La4S5O (Cm), (010)-oriented surface, 4.3 Å film | PBE+D3(BJ) (remark: doubtful: it includes the strain energy of another functional's geometry) | surface formation energy 0.8 J/m2
CoTiSi (Pnma) | PBE | unit-cell edge length a 6.120 Å | b-axis length 3.713 Å | length of lattice vector c 6.902 Å | crystal density 5.713 g cm⁻³ | mean nearest-neighbour (NN) spacing 2.397 Å | minimum nearest-neighbour distance 2.287 Å; vs lab value: a = 6.1 Å (powder, Guinier X-ray diffraction, on the paper's own axes)
Si4GeC3 (P-43m) | PBEsol | crystal density 3.616 g cm⁻³ | mean nearest-neighbour (NN) spacing 1.995 Å | unit-cell edge length a 4.664 Å | average distance between C and its 4 nearest neighbours 1.964 Å | average distance between Ge and its 4 nearest neighbours 2.211 Å
ringwoodite (Mg2SiO4), neutral Mg vacancy, 56-atom cell | PBE | net magnetic moment of the simulation cell (spin only) 2 μB | largest on-site spin moment 0.174 μB
AlBAs2 (R3m), (11-20)-oriented surface, 5.6 Å film | PBE | mean nearest-neighbour (NN) spacing 2.163 Å | slab thickness between the outermost nuclei 4.508 Å | minimum nearest-neighbour distance 2.054 Å
ZrTi3N4 (Cmmm), O substituting for N (next to 5 Ti and 1 Zr), 1 in 16 | PBE | density of states within about 0.4 eV of the Fermi energy 0.423 states/eV per atom
Al6Pt3NiRu2 (Cm) | WC (remark: doubtful: it includes the strain energy of another functional's geometry) | RuNi2Al3–RuPt2Al3 mixing energy (Cmmm endmembers as reference) 6.331 meV atom⁻¹
BiRbO2 (C2/c), (001)-oriented surface, 5.0 Å film | PBE | E_vac − E_CBM 2.0 eV
TiZrPb2O4S2 (I4mm), S-site N (next to 1 Zr), 1 in 6 | LDA | calculated largest energy gap near the Fermi level 0.954 eV | calculated occupied-unoccupied gap 0.000 eV
Lu2Si4TaNbO16 (P-4m2) | PBE | formation energy -2.9 eV atom⁻¹
CuTi (P-6m2), (11-20)-oriented surface, 8.1 Å film | PET-MAD-S 1.6 (machine-learned potential) | surface formation energy 1.7 J/m2
CuAu2 (P-3m1), (0001)-oriented surface, 19.8 Å film | PBEsol | surface formation energy 0.8 J/m2
PdCoFe (I4mm), (100)-oriented surface, 7.0 Å film | PET-OMat-S (machine-learned potential) | surface formation energy 1.9 J/m2
SnTi2GeO8 (Immm) | MACE-MPA-0 (machine-learned potential) | formation energy -2.5 eV atom⁻¹
NiTiSi4 (R-3m), neutral Si-on-Ti antisite defect, 24-atom cell, from the pure elements | PBE (remark: doubtful: it includes the strain energy of another functional's geometry) | energy of formation 3.3 eV
Co8Nb3Ta (R3m), Co-site Fe (site 1 of 4), 12.5% Fe | PBEsol | density of states within about 0.4 eV of the Fermi energy 1.464 states/eV per atom | spin polarization P close to the Fermi level -5.65 % | net magnetic moment of the simulation cell (spin only) 2.147 μB | largest on-site spin moment 1.096 μB
zinc-blende GaP (F-43m), (110)-oriented surface, 9.6 Å film | HSE06@PBE | calculated direct band gap 2.376 eV; vs lab value: bulk GaP (F-43m): smallest direct gap = 2.77 eV (E0 transition)
GaAl3Ag4Se4Te4 (C2) | PBEsol | hole effective mass (harmonic mean over directions) 0.216 m_e | AgAlSeTe–AgGaSeTe mixing energy (I212121 endmembers as reference) 0.508 meV atom⁻¹
moissanite-6H (SiC), Si-site Ga (site 3 of 3), 1 in 24 | PBE | unit-cell edge length a 3.100 Å | length of lattice vector c 15.26 Å | ⟨d_NN⟩ (dopant site, 4-fold coordination) 2.008 Å | relative variation of the volume per atom 0.824 %
L11 CuNi, (11-20)-oriented surface, 5.0 Å film | PBE | mean nearest-neighbour (NN) spacing 2.432 Å | slab thickness between the outermost nuclei 3.724 Å | minimum nearest-neighbour distance 2.410 Å
LaNiC2 (Amm2), (010) surface, 9.1 Å film | PBE | calculated band gap E_g 0.0 eV; vs lab value: bulk LaNiC2 (Amm2): band gap = 0 eV (a metal, no gap)
Si6Ge5C (P1) | PBEsol | crystal density 3.723 g cm⁻³ | mean nearest-neighbour (NN) spacing 2.190 Å | unit-cell edge length a 5.647 Å | b-axis length 7.528 Å | length of lattice vector c 12.65 Å | average distance between Ge and its 4 nearest neighbours 2.418 Å
alpha-Si3N4, N-site O (site 2 of 4), 1 in 16 | PBE | unit-cell edge length a 7.905 Å | length of lattice vector c 5.660 Å | ⟨d_NN⟩ (dopant site, 3-fold coordination) 1.840 Å | relative variation of the volume per atom 1.492 %
MnS (I-4m2), neutral S interstitial, 32-atom cell | PBE | net magnetic moment of the simulation cell (spin only) 0.000 μB | largest on-site spin moment 3.919 μB